First-principles data

When Cd2 Mg1 S2 Se1 in P3m1, trigonal (at a pressure of 2 GPa) is calculated with PBE, the calculated minimum direct band gap is 1.079 eV. We ran PBEsol on titanium(IV) oxide in P6<sub>2</sub>22, hexagonal ((11-20)-plane biaxial strain: -1.5%) and found that its calculated minimum direct band gap is 3.537 eV. When unstrained TiO2 (anatase, I41/amd) is measured, the smallest direct gap is 3.5 eV. When InAlO3 in P63/mmc (-0.75% biaxial strain in the (0001) plane) is calculated with HSE06@PBE, the calculated minimum direct band gap is 4.429 eV. We ran GW (G0W0@PBE) on Sc2InAlO6 in P-6m2 (at 16 GPa) and found that its calculated minimum direct band gap is 5.002 eV. When a sheet of Al2TeSe is calculated with HSE06@PBE, the calculated minimum direct band gap is 2.688 eV. When wurtzite BeS in P63mc (at 20 GPa) is calculated with GLLB-SC, the calculated minimum direct band gap is 6.697 eV. We ran HSE06@PBE on As1 Mg3 P1 in Pmm2, orthorhombic ((001)-plane biaxial strain: +1%) and found that its calculated minimum direct band gap is 1.943 eV. When ordered Mg<sub>0.5</sub>Zn<sub>0.5</sub>O in P-4m2, tetragonal ((001)-plane biaxial strain: -1.2%) is calculated with HSE06@PBE, the calculated minimum direct band gap is 3.611 eV. When Mg0.5Zn0.5O (alloy, P63mc) is measured, the band gap is 4.5 eV (film).